First-principles data

When monoclinic GaScY₆N₈ (P2/m, no. 10) is calculated with DD-RSH-CAM, the theoretical width of the largest electronic gap close to EF is 1.387 eV and the theoretical energy gap between occupied and unoccupied states is 1.387 eV.
We ran HSE03 on the As_Sb[0] defect in trigonal Al₃InAs₃Sb (P3m1, no. 156) (32-atom simulation cell) and found that its theoretical width of the largest electronic gap close to EF is 1.071 eV and its theoretical energy gap between occupied and unoccupied states is 1.071 eV.
When the Au_Cu defect (site 1 of 2) in triclinic Nb₂Cu₃O₈ (P-1, no. 2) (substitution level 1/6) is calculated with PBE0 (remark: not the ground state; doubtful: the cell isn't fully relaxed), the theoretical width of the largest electronic gap close to EF is 2.305 eV, the theoretical energy gap between occupied and unoccupied states is 0.857 eV, the total magnetic moment per cell is 4 Bohr magnetons and the largest on-site spin moment is 0.760 Bohr magnetons. In the lab, Nb2Cu3O8 (P-1) shows a band gap of 2.5 eV (film, 145 nm, 295 K, UV-vis absorption edge).
We ran DFT (r2SCAN) on the S_Te defect in tetragonal Ba₂GeTe₂F₂ (P-4m2, no. 115) (substitution level 1/8) and found that its theoretical width of the largest electronic gap close to EF is 0.646 eV and its theoretical energy gap between occupied and unoccupied states is 0.646 eV.
When the Li_Al[0] defect in tetragonal AlZn₂LiO₄ (I-42m, no. 121) (40-atom simulation cell) is calculated with hybrid DFT (HSE06), the theoretical width of the largest electronic gap close to EF is 3.381 eV, the theoretical energy gap between occupied and unoccupied states is 0.000 eV, the total magnetic moment per cell is 2 Bohr magnetons and the largest on-site spin moment is 0.348 Bohr magnetons.
We ran DD-r²SCANH on Cd substituting for Bi in MnBi2S4 (I41/amd) (1 in 8) and found that its theoretical width of the largest electronic gap close to EF is 1.904 eV and its theoretical energy gap between occupied and unoccupied states is 0.000 eV.
When rhombohedral FeRuMg₂O₆ (R3, no. 146) is calculated with DFT (r2SCAN), the theoretical width of the largest electronic gap close to EF is 0.572 eV.
We ran DD-r²SCANH on the Vac_S[0] defect (site 2 of 3) in hexagonal CrLa₃BeS₇ (P6₃, no. 173) (24-atom simulation cell) (remark: not the ground state; doubtful: the run may have ended in a false, metastable or unconverged electronic or spin state) and found that its theoretical width of the largest electronic gap close to EF is 1.245 eV, its theoretical energy gap between occupied and unoccupied states is 1.245 eV, its total magnetic moment per cell is 6 Bohr magnetons and its largest on-site spin moment is 3.586 Bohr magnetons.
We ran r²SCAN50 on the Cl_Br defect in monoclinic NaO₂Br (P2₁/c, no. 14) (25% Cl doping) and found that its theoretical width of the largest electronic gap close to EF is 7.044 eV and its theoretical energy gap between occupied and unoccupied states is 7.044 eV.
We ran rVV10 on Cl substituting for S in Al2CS (I-42d) (1 in 10) and found that its theoretical width of the largest electronic gap close to EF is 1.857 eV and its theoretical energy gap between occupied and unoccupied states is 0.000 eV.
We ran DFT (r2SCAN) on I substituting for Se (6-fold site) in a sheet of Bi2Se2Te (1 in 14) and found that its theoretical width of the largest electronic gap close to EF is 1.118 eV and its theoretical energy gap between occupied and unoccupied states is 0.000 eV.
We ran hybrid DFT (HSE06) on the Hfᵢ[0] defect in monoclinic Sn₂HfGeO₈ (Cm, no. 8) (36-atom simulation cell) and found that its theoretical width of the largest electronic gap close to EF is 2.209 eV and its theoretical energy gap between occupied and unoccupied states is 2.209 eV.
When a neutral Ga-on-In antisite in InGaAl2N4 (C2/m) (32-atom cell) is calculated with evGW0@r²SCAN, the theoretical width of the largest electronic gap close to EF is 3.352 eV and the theoretical energy gap between occupied and unoccupied states is 3.352 eV.
We ran DFT-PBEsol on monoclinic Zn₁₂Cd₆Se₆AsTe₁₁ (Cm, no. 8) and found that its theoretical width of the largest electronic gap close to EF is 0.582 eV and its theoretical energy gap between occupied and unoccupied states is 0.000 eV.
We ran DFT (r2SCAN) on the P_S defect (next to 2 Cd and 2 Zn) in monoclinic Zn₃Cd₃S₂Se₄ (Pm, no. 6) (substitution level 1/4) and found that its theoretical width of the largest electronic gap close to EF is 1.230 eV and its theoretical energy gap between occupied and unoccupied states is 0.000 eV.
When Te substituting for Se (site 1 of 2) in a sheet of Sb2Se3 (1 in 18) is calculated with HISS, the theoretical width of the largest electronic gap close to EF is 1.879 eV and the theoretical energy gap between occupied and unoccupied states is 1.879 eV.
When rhombohedral potassium metaborate (R-3c, no. 167) is calculated with hybrid DFT (HSE06), the theoretical width of the largest electronic gap close to EF is 5.820 eV and the theoretical energy gap between occupied and unoccupied states is 5.820 eV.
We ran DFT-PBEsol on the Cd_In defect in rhombohedral Ga₅InP₆ (R3, no. 146) (substitution level 1/4) and found that its theoretical width of the largest electronic gap close to EF is 1.136 eV and its theoretical energy gap between occupied and unoccupied states is 0.000 eV.
When As substituting for S (site 3 of 3) in Pb2SSe (Cm) (16.7% As) is calculated with hybrid DFT (HSE06) (remark: doubtful: the k-mesh, or the interpolation on it, may be too coarse), the theoretical width of the largest electronic gap close to EF is 0.564 eV. Measurements on undoped PbS0.5Se0.5 (alloy, Fm-3m) find a band gap of 0.33 eV (300 K).
We ran HSE12s on fergusonite LuNbO4 (C2/c) and found that its theoretical width of the largest electronic gap close to EF is 5.559 eV and its theoretical energy gap between occupied and unoccupied states is 5.559 eV.
When a neutral Cu interstitial in Lu2Te3 (R-3) (30-atom cell) is calculated with hybrid DFT (HSE06), the theoretical width of the largest electronic gap close to EF is 1.396 eV and the theoretical energy gap between occupied and unoccupied states is 0.000 eV.
We ran DFT-PBEsol on monoclinic Be₂MgSe₃ (Cc, no. 9) and found that its theoretical width of the largest electronic gap close to EF is 2.522 eV and its theoretical energy gap between occupied and unoccupied states is 2.522 eV.
When Li substituting for Mg in Ca2MgS3 (P-3m1) (1 in 4) is calculated with hybrid DFT (HSE06), the theoretical width of the largest electronic gap close to EF is 3.531 eV and the theoretical energy gap between occupied and unoccupied states is 0.000 eV.
When the Si_As defect (site 2 of 2) in orthorhombic In₄P₂AsSb (Amm2, no. 38) (substitution level 1/4) is calculated with hybrid DFT (HSE06), the theoretical width of the largest electronic gap close to EF is 0.375 eV and the theoretical energy gap between occupied and unoccupied states is 0.000 eV.